In2Al2P3As (P-4m2, #115) by GFN1-xTB (tight binding) (remark: without LO-TO splitting) -> highest Γ-point phonon frequency 370 cm-1
Ti5Mo (Cmmm, #65), on the lattice of V5Mo by HSE06 (remark: without LO-TO splitting) -> highest Γ-point phonon frequency 339 cm-1
Nb6VAl (Cmmm, #65) by GGA-PBEsol (remark: without LO-TO splitting) -> highest Γ-point phonon frequency 339 cm-1
HgNi (Pm-3m, #221), on the lattice of AuNi by LDA (remark: without LO-TO splitting) -> highest Γ-point phonon frequency 235 cm-1
SrLiAs (P-6m2) by GGA-PBEsol (remark: without LO-TO splitting) -> highest Γ-point phonon frequency 406 cm-1
Lu2C3N6 (C2/m, #12) by r²SCAN (remark: without LO-TO splitting) -> highest Γ-point phonon frequency 2113 cm-1; vs experiment: Lu2C3N6 (R-3c): highest zone-centre phonon 2080 cm⁻¹ (infrared)
MnTe (F-43m, #216) by GGA-PBEsol (remark: not the ground state; without LO-TO splitting) -> highest Γ-point phonon frequency 189 cm-1; vs experiment: MnTe (F-43m): highest zone-centre phonon 190 cm⁻¹ (film, 17 K, Raman scattering)
SnHf2SiO8 (C2/m) by LDA (remark: without LO-TO splitting) -> highest Γ-point phonon frequency 826 cm-1
SnSi4O9 (C2, #5) by r²SCAN (remark: without LO-TO splitting) -> highest Γ-point phonon frequency 1105 cm-1
Ba2Cd3Ag (R-3m, #166) by GGA-PBEsol (remark: without LO-TO splitting) -> highest Γ-point phonon frequency 120 cm-1
Ba2LaSbO6 (Fm-3m, #225) by PET-OMat-S (machine-learned potential) (remark: without LO-TO splitting) -> highest Γ-point phonon frequency 708 cm-1
MgCdSi2As4 (I-4, #82), +1.2% uniaxial strain along [110] by r²SCAN (remark: without LO-TO splitting) -> highest Γ-point phonon frequency 390 cm-1